{"compound": "Al₃PAs₂", "space_group": "C222₁, orthorhombic", "method": "DFT (LDA)", "remark": "doubtful: it includes the strain energy of another functional's geometry", "E − E(I4̄m2 ordering) [meV/atom]": -1.962}
{"compound": "BaB₂S₄", "space_group": "Cc, monoclinic", "system": "(100)-plane biaxial strain: +1.2%", "method": "DFT-PBEsol", "distance from barium to the furthest atom in its first coordination sphere [angstrom]": 3.430, "lattice strain perpendicular to the (100) planes [%]": -1.272}
{"compound": "SnO", "system": "atomically thin sheet, uniaxially strained by -1.5% along a shortest lattice vector", "method": "DFT (r2SCAN)", "theoretical band-gap energy [eV]": 3.40}
{"compound": "ordered InP₀.₂₅As₀.₇₅", "space_group": "P4̄3m, cubic", "system": "under uniaxial strain of +1.6% in the [111] direction", "method": "DFT-PBEsol", "remark": "without LO-TO splitting", "highest optical phonon frequency at Γ [cm⁻¹]": 291}
{"compound": "β-BiI", "expt.": "formation enthalpy -13.33 kcal/mol (298 K)", "method": "r2SCAN+D3(BJ)", "enthalpy of formation [eV per atom]": -0.51}
{"compound": "GeSb₂SeTe₃", "space_group": "Cm, monoclinic", "system": "(010)-plane biaxial strain: -2%", "method": "rev-vdW-DF2", "remark": "doubtful: the gap is so narrow that the bands may be crossed or inverted", "theoretical band-gap energy [eV]": 0.03}
{"compound": "α-CsPbI₃", "expt.": "CsPbI3 (Pnma): bulk modulus 14 GPa (powder, synchrotron XRD in a diamond anvil cell)", "method": "DFT-PBE", "bulk modulus [GPa]": 15}
{"compound": "Nb₂O₅", "space_group": "Pmmn, orthorhombic", "expt.": "Nb2O5 (phase not stated): band gap 3.4 eV (approximate)", "method": "PBE0@PBE", "theoretical band-gap energy [eV]": 4.80}